First-principles data

crystal; space group; system; method; remark; ΔH_f [eV atom⁻¹]; experimental value
CoNi5Si3; Amm2; -; PBEsol; -; -0.59; -
In5N3As2; I4/mmm; -; rSCAN; doubtful: it includes the strain energy of another functional's geometry; 0.35; -
KVN2; Fd-3m; -; mBEEF; -; -0.85; -
Fe6Al2N; P4/mmm; -; PBEsol; -; -0.30; -
K2O; R-3m; -; rev-vdW-DF2; -; -1.14; K2O (Fm-3m): formation enthalpy -361.5 kJ/mol (298 K)
Zr2FeAl3; P63/mmc; -; r2SCAN; "not the ground state; doubtful"; -0.50; -
ScCo2TaO6; R3; -; HSE06; doubtful: the run may have ended in a false, metastable or unconverged electronic or spin state; -2.39; -
WTi2O6; P-31m; -; TM; -; -2.63; -
SnWSe4; C2/m; -; r2SCAN; doubtful: it includes the strain energy of another functional's geometry; -0.32; -
SmSeF; P4/nmm; -; r2SCAN; doubtful: it includes the strain energy of another functional's geometry; -3.02; -
TaMo4Se10; P1; -; HSE06+D3(BJ); doubtful: it includes the strain energy of another functional's geometry; -0.77; -
SbBi3; Im-3m; -; MACE-MPA-0 (machine-learned potential); -; 0.04; -
Na4In4As3P; P1; -; PBEsol; -; -0.32; -
Lu3O4Br; P4/mmm; -; HSE06; -; -3.30; -
ScMnGe; P-62m; -; r2SCAN+rVV10; doubtful: it includes the strain energy of another functional's geometry; -0.71; -
Mg4Pt2PdCu; R-3m; -; SOGGA11; -; -0.66; -
IrIn2BiO8; Cmmm; -; r2SCAN; -; -1.30; -
Zr3WSe8; R-3m; -; LDA; doubtful: it includes the strain energy of another functional's geometry; -1.00; -
InGa2AlAs4; P-42m; -; PBEsol; -; -0.30; -
KRb2Ag3O6; C2/m; C2/m-type order, 33% pairs of dissimilar atoms; vdW-DF-cx; doubtful: it includes the strain energy of another functional's geometry; -0.79; -
Ga7Bi2; P-31m; -; LDA; doubtful: it includes the strain energy of another functional's geometry; 0.16; -
germanium disulphide; P3121; -; r2SCAN+D3(BJ); -; -0.38; GeS2 (P21/c): formation enthalpy -125 kJ/mol (at 298 K, by fluorine bomb calorimetry)
SrPt2SnGe; P4/nmm; -; PET-OMAD-S (machine-learned potential); -; -0.80; -
Zr2MoAg; P4/mmm; -; HSE06; doubtful: it includes the strain energy of another functional's geometry; -0.08; -